Simulation summary

Pb$_{5}$SSe$_{3}$Te(010) [Cm], 4.3 Å thick film by PBEsol -> theoretical band gap E$_{g}$ 1.3 eV
B1 zirconium nitride(001), 15.9 Å thick film by r2SCAN -> theoretical band gap E$_{g}$ 0.0 eV; vs experiment: bulk ZrN (Fm-3m): band gap 0 eV (a metal, no gap)
ordered Rb$_{0.2}$K$_{0.8}$F(100) [C2/m], 11.0 Å thick film by HISS -> theoretical band gap E$_{g}$ 6.4 eV
Cu$_{2}$CdSiS$_{2}$Se$_{2}$ [P1] by HSE06 -> theoretical band gap E$_{g}$ 1.9 eV